When AmSb (space group R-3m) is calculated with GGA-PBEsol (remark: doubtful), the lattice constant c is 10.81 angstrom.
We ran HSE on Pb3ZrTi2O9 (space group P4/mmm, tetragonal) (at a pressure of 1.5 GPa) and found that its computed band gap is 2.75 eV.
We ran r²SCAN on PdPt2AsTe (space group P21/m, monoclinic) and found that its formation enthalpy is -0.24 eV/atom.
When BaAgCuSe2 (space group Cmme, orthorhombic) is calculated with SevenNet-l3i5+D3(BJ) (machine-learned potential) (remark: without LO-TO splitting), the highest Γ-point phonon frequency is 278 1/cm.
We ran SOGGA11 on PbGeSi3 (space group C2/m) and found that its formation enthalpy is 0.20 eV/atom.
We ran LDA on cubic perovskite LaGaO3 and found that its CBM effective mass is 0.58 m0.
When AgTaO3 (space group C2/m, monoclinic) is calculated with SCAN, the CBM effective mass is 0.52 m0.
We ran HSE on Hg4LaZn (space group Pmma, orthorhombic) and found that its DOS within ~0.4 eV of EF is 0.307 states/eV per atom.
We ran PBEsol+DMFT on NiCo5Ge3 (space group P63/mcm, hexagonal) (at a pressure of 2 GPa) and found that its computed band gap is 0.00 eV.
When Cu2ZnGaTe4 (space group I-4, tetragonal) (uniaxial strain ∥ [100]: +0.5%) is calculated with r²SCAN, the mean atomic volume is 27.0 Å^3/atom.
We ran WC on PuGa2 (space group P6/mmm, hexagonal) (+0.75% biaxial strain parallel to (11-20)) and found that its net magnetization is 1.86 μB/atom.
When Na4GaI5 (space group C2/m, monoclinic) is calculated with GW (G₀W₀@r2SCAN), the computed band gap is 4.67 eV.
When Hf3SiC (space group Cmcm) is calculated with r²SCAN, the lattice constant a is 3.420 angstrom, the b-axis length is 11.03 angstrom, the lattice constant c is 8.664 angstrom, the crystallographic density Dx is 11.70 g/cm3, the mean NN distance is 2.360 angstrom and the shortest Hf–neighbor distance in the first coordination shell is 2.254 angstrom.
When V7Ag (space group Im-3m, cubic) is calculated with r²SCAN, the DOS within ~0.2 eV of EF is 1.272 states/eV per atom, the G_VRH is 49.23 GPa, the isotropic Young's modulus in the Voigt–Reuss–Hill (VRH) scheme is 135.8 GPa, the elastic stiffness constant C11 is 263.6 GPa, the elastic stiffness constant C12 is 150.6 GPa and the elastic stiffness constant C44 is 44.90 GPa.
When C16Co2F24S8 (space group P-1, triclinic) is calculated with r2SCAN+rVV10, the formation enthalpy is -1.14 eV/atom.
When NpBr3 (space group P63/m, hexagonal) (+2.4% biaxial strain parallel to (0001)) is calculated with HSE03, the mean atomic volume is 31.1 Å^3/atom. In the lab, unstrained NpBr3 (P63/m) shows a volume of 29.73 Å³/atom (diffraction).